First-principles data

Calculations on Cd$_{4}$Hg$_{2}$Se$_{4}$TeS (Cm) with DFT-PBEsol yield an energy of formation of -0.42 eV per atom. With DFT-PBEsol, we obtain for Na$_{2}$HgCl$_{4}$ (Cmmm) a volume of 25.2 Å³ per atom. With r²SCAN+SOC, we obtain for AuLiCuPSe$_{4}$ (I$\bar{4}$) (+0.5% uniaxial strain along [001]) a volume of 22.2 Å³ per atom. With HSE06+BSE, we obtain for BN (P-6m2) (-1.5% uniaxial strain along [1-100]) a binding energy of the lowest direct exciton of 0.683 eV, an energy of the lowest bright exciton of 5.150 eV and a refractive index at 589 nm with excitons of 2.175. In experiments on unstrained BN (hexagonal, P63/mmc), the exciton binding energy is 150 meV, or 0.15 eV (approximate). In experiments on unstrained BN (phase not stated), the refractive index is 2.1. Calculations on Ba$_{2}$MnTeO$_{6}$ (Fm$\bar{3}$m) with DFT-HSE06 (remark: not the ground state) yield a volume of 13.9 Å³ per atom. Experimentally, it has a volume of 13.84 Å³/atom (100 K, diffraction). With DFT-HSE06, we obtain for LiSrCuF$_{6}$ (P312) (+0.75% uniaxial strain along [1-100]) a mean transverse strain of -0.248 %. Calculations on ordered Sn$_{1.5}$GeSi$_{0.5}$N$_{4}$ (R3m) with DFT-HSE06 (remark: without LO-TO splitting) yield a top optical phonon of 825 cm⁻¹. Calculations on MgZn4Se5 (R3m) with DFT-PBEsol yield a mean electron mass of 0.10 electron masses. Calculations on InGa5BAs7 (R3m) (-3% uniaxial strain along [0001]) with DFT-PBEsol yield a volume of 21.7 Å³ per atom. With DFT-HSE06, we obtain for Er$_{2}$CuAu (Fm$\bar{3}$m) a density of states within about 0.2 eV of the Fermi level of 0.415 states/eV per atom, a spin polarisation near the Fermi level of -5.19 % and a largest spin moment on one atom of 3.020 μB. Calculations on ordered MgS$_{0.5}$Se$_{0.25}$Te$_{0.25}$ (P4mm) with AM05 yield a hole mass (harmonic mean over directions) of 0.487 m_e. Calculations on Nb$_{3}$CrC$_{4}$ (Pm$\bar{3}$m) (-2% biaxial strain in the (001) plane) with PET-OMat-S (machine-learned potential) yield a volume of 10.6 Å³ per atom.